Computed values

DFT (LDA) gives the TiGeO4 (0 1 0) surface (space group #65) (9.6 Å thick film) a computed electronic band gap of 0.6 eV. vdW-DF-cx predicts that Zr2Si (space group #140) has a computed electronic band gap of 0.0 eV. In the lab, it shows a band gap of 0 eV (tetragonal, metallic, no gap). HSEsol gives GaB5Sb6 (space group Cm) a computed electronic band gap of 0.7 eV. HSE06@PBE gives CaCdC2O6 (space group #148) a computed electronic band gap of 5.5 eV. DFT-PBEsol predicts that the MgAg2Al (1 1 0) surface (space group #225) (6.9 Å thick film) has a computed electronic band gap of 0.0 eV. HSE06@PBE gives a 2D slab of ZnGeBr6 (space group #146) (5 monolayers) a computed electronic band gap of 2.3 eV. HSE06+D3(BJ) predicts that the TlAlPAs (11-20) surface (space group #156) (4.1 Å thick film) has a computed electronic band gap of 2.4 eV. DFT (LDA) gives the α-quartz GeO2 (0001) surface (5.8 Å thick film) a computed electronic band gap of 2.0 eV. Measurements on bulk GeO2 (hexagonal, quartz type, P3121) find a band gap of 6.6 eV. HSE06@PBE gives the (10-10) surface of wurtzite BP (space group P63mc) (13.8 Å film) a computed electronic band gap of 1.2 eV. In experiments on bulk BP (sphalerite), the band gap is 2.1 eV (298 K, approximate). DFT-PBEsol predicts that the PdSn (0 1 0) surface (space group #62) (5.9 Å thick film) has a computed electronic band gap of 0.0 eV. In the lab, bulk PdSn (B31, Pnma) shows a band gap of 0 eV (a metal, no gap). HSE06@PBE gives a 2D slab of HfSn2S5Se (space group #8) (2 monolayers) a computed electronic band gap of 1.5 eV. revPBE gives B2 CaCd (space group #221) a computed electronic band gap of 0.0 eV. DFT-r2SCAN gives Zn5Se3Te2 (space group Imm2) a computed electronic band gap of 1.4 eV. revPBE predicts that orthorhombic Mo2C has a computed electronic band gap of 0.0 eV. When it is measured, the band gap is 0 eV (a metal, no gap). optB86b-vdW gives Sb4As3Br3 (space group #12) a computed electronic band gap of 0.0 eV. BLYP gives the Rh3Al (0001) surface (space group #194) (8.6 Å thick film) a computed electronic band gap of 0.0 eV.